vdW-DF2 gives InMgCa [P-62m] a calculated energy band gap of 0.0 eV.
DFT (LDA) predicts that a (010)-oriented Ti₂CaN₃ surface [Immm] (4.1 Å thick film) has a calculated energy band gap of 0.0 eV.
HISS gives a (010)-oriented SnGeTe₂ surface [Cm] (6.4 Å thick film) a calculated energy band gap of 0.7 eV.
DFT-HSE06 gives a (010)-oriented GaInS₂ surface [P2₁/m] (11.0 Å thick film) a calculated energy band gap of 1.8 eV.
DFT-HSE06 predicts that GaZnTiHf [I-4m2] has a calculated energy band gap of 0.0 eV.
DFT-PBEsol gives the (100) surface of MgPt5Ag2 [I4/mmm] (9.8 Å film) a calculated energy band gap of 0.0 eV.
DFT-HSE06 predicts that SiSO [I2₁2₁2₁] has a calculated energy band gap of 4.8 eV.
DFT-r2SCAN gives the (100) surface of Hf4Rh3Zn [I4/mmm] (4.6 Å film) a calculated energy band gap of 0.0 eV.
DFT-HSE06 gives NbMo [P4/nmm] a calculated energy band gap of 0.0 eV.
TM gives LaY₆SbO₁₂ [R-3] a calculated energy band gap of 2.3 eV.
DFT-PBEsol gives TaTiGe [P-62m] a calculated energy band gap of 0.0 eV.
DFT-HSE06 gives the (110) surface of ZnMoO4 [P2/c] (7.2 Å film) a calculated energy band gap of 4.1 eV. Measurements on bulk ZnMoO4 (P2/c) find a band gap of 3.17 eV (powder, diffuse reflectance).